DFT results

- NiSi2 (Fm-3m), +2% uniaxial strain along [111]: LDA mean atomic volume 12.9 Å^3/atom [lab value: unstrained NiSi2 (Fm-3m): volume = 13.17 Å³/atom (diffraction)]